First-principles data

Within DFT-r2SCAN, a Ge_Al center (site 1 of 4) in Al4P3Sb [P1] (1-in-16 replacement) is found to have a lattice constant a of 4.009 Å, a lattice constant b of 6.908 Å, a lattice constant c of 6.887 Å, a mean distance from the doped site to its 4 nearest neighbours of 2.473 Å and a change in volume per atom of 0.075 %. A Ga_Si center in AlTaCSi [R3m] (1-in-7 replacement) was studied in DFT-PBE, where its lattice constant a equals 3.055 Å, its lattice constant c equals 19.91 Å, its mean distance from the doped site to its 12 nearest neighbours equals 2.915 Å and its change in volume per atom equals 0.686 %. Within DFT-PBE, a Li_Zn center (site 2 of 2) in CdZn2S3 [R3] (1-in-8 replacement) is found to have a lattice constant a of 6.805 Å, a lattice constant c of 19.67 Å, a mean distance from the doped site to its 4 nearest neighbours of 2.398 Å and a change in volume per atom of -0.289 %. W3MoS5Se3 [Pm] was studied in rev-vdW-DF2, where its lattice constant a equals 5.566 Å, its lattice constant b equals 3.219 Å and its lattice constant c equals 12.75 Å. Within DFT-PBEsol, Si substituting for N in InGaAl2N4 [P-42m] (1 in 16) is found to have a lattice constant a of 4.630 Å, a lattice constant c of 4.624 Å, a mean distance from the doped site to its 4 nearest neighbours of 2.322 Å and a change in volume per atom of 4.745 %. Within PBE+D3(BJ), In substituting for Ga (site 1 of 2) in GaSe [P-6m2] (1 in 16) is found to have a lattice constant a of 3.792 Å, a lattice constant c of 15.92 Å, a mean distance from the doped site to its 4 nearest neighbours of 2.612 Å and a change in volume per atom of 1.206 %. Within DFT-PBEsol, CdHgS2 [Cm] is found to have a lattice constant a of 15.29 Å, a lattice constant b of 4.152 Å, a lattice constant c of 7.170 Å and a β of the conventional cell of 117.8 °. BaAu2 [P6/mmm] was studied in DFT-r2SCAN, where its lattice constant a equals 4.834 Å and its lattice constant c equals 4.209 Å. Measurements on it find a = 4.804, c = 4.119 Å. Within r2SCAN+rVV10, SnGe3SSe3 [Pm] is found to have a lattice constant a of 4.549 Å, a lattice constant b of 3.835 Å and a lattice constant c of 10.95 Å. Within DFT-PBEsol, Cs2SnI6 [Fm-3m] is found to have a lattice constant a of 11.56 Å, a density of 4.932 g/cm³, a mean distance to the nearest neighbour of 3.142 Å and a mean distance from Cs to its 12 nearest neighbours of 4.086 Å. In experiments on it, a = 11.534 Å (10 K, time-of-flight neutron powder diffraction). Within DFT-PBEsol, Li substituting for Zn in ScZnInO4 [R3m] (14.3% Li) is found to have a lattice constant a of 3.393 Å, a lattice constant c of 26.33 Å, a mean distance from the doped site to its 4 nearest neighbours of 2.106 Å and a change in volume per atom of -0.100 %. Within DFT-PBEsol, an Au_Cd center (site 2 of 2) in MgCd4O5 [C2/m] (1-in-12 replacement) is found to have a lattice constant a of 10.81 Å, a lattice constant b of 3.222 Å, a lattice constant c of 8.081 Å, a mean distance from the doped site to its 6 nearest neighbours of 2.349 Å and a change in volume per atom of 0.738 %. Within DFT-PBE, Ga4PAs3 [P3m1] is found to have a lattice constant a of 4.010 Å and a lattice constant c of 13.20 Å. A Cu_Co center (site 3 of 3) in Co3NiB2 [Cmmm] (1-in-18 replacement) was studied in DFT-PBEsol, where its lattice constant a equals 4.171 Å, its lattice constant b equals 6.983 Å, its lattice constant c equals 6.938 Å, its mean distance from the doped site to its 15 nearest neighbours equals 2.446 Å and its change in volume per atom equals 0.235 %. Within DFT-PBEsol, SiSn [Pmm2] is found to have a lattice constant a of 4.212 Å, a lattice constant b of 4.248 Å, a lattice constant c of 11.99 Å, a density of 4.544 g/cm³, a mean distance to the nearest neighbour of 2.552 Å and a shortest distance between two atoms other than H of 2.437 Å. Mo4AlS8 [I-4m2] was studied in DFT-r2SCAN, where its lattice constant a equals 6.915 Å and its lattice constant c equals 9.778 Å. A Cl_Se center (site 3 of 3) in Zn2SSe [P3m1] (x_Cl = 11.1%) was studied in DFT-PBE, where its lattice constant a equals 3.967 Å, its lattice constant c equals 19.57 Å, its mean distance from the doped site to its 4 nearest neighbours equals 2.640 Å and its change in volume per atom equals 1.619 %. ZrNbCN [R3m] was studied in DFT-PBEsol, where its lattice constant a equals 3.185 Å, its lattice constant c equals 15.67 Å, its density equals 7.604 g/cm³, its mean distance to the nearest neighbour equals 2.233 Å and its shortest distance between two atoms equals 2.204 Å. Within PBE+D3(BJ), a Hg_Ga center in In3GaSe3S [P3m1] (1-in-4 replacement) is found to have a lattice constant a of 3.960 Å, a lattice constant c of 16.31 Å, a mean distance from the doped site to its 4 nearest neighbours of 2.704 Å and a change in volume per atom of 0.513 %. Ba2Ta2O7 [Imma] was studied in DFT-PBE, where its lattice constant a equals 7.696 Å, its lattice constant b equals 10.78 Å and its lattice constant c equals 8.025 Å. A Be_Al center (next to 4 As) in Al3As2Sb [P3m1] (x_Be = 8.33%) was studied in DFT-PBE, where its lattice constant a equals 4.108 Å, its lattice constant c equals 10.26 Å, its mean distance from the doped site to its 4 nearest neighbours equals 2.340 Å and its change in volume per atom equals -2.710 %. fluorite-type PtIn2 was studied in DFT-r2SCAN, where its lattice constant a equals 6.411 Å. Experiment gives it a = 6.353 Å (fluorite). Ga substituting for Si (site 1 of 2) in CoPtGeSi [Pm] (25% Ga) was studied in DFT-PBE, where its lattice constant a equals 5.414 Å, its lattice constant b equals 3.486 Å, its lattice constant c equals 6.162 Å, its mean distance from the doped site to its 8 nearest neighbours equals 2.639 Å and its change in volume per atom equals 1.277 %. hexagonal Y2O2S [P-3m1] was studied in DFT-PBE, where its lattice constant a equals 3.804 Å, its lattice constant c equals 6.619 Å, its density equals 4.842 g/cm³, its mean distance to the nearest neighbour equals 2.394 Å and its shortest distance between two atoms equals 2.272 Å. When it is measured, a = 3.79, c = 6.596 Å and the density is 4.86 g/cm³ (trigonal, 293 K).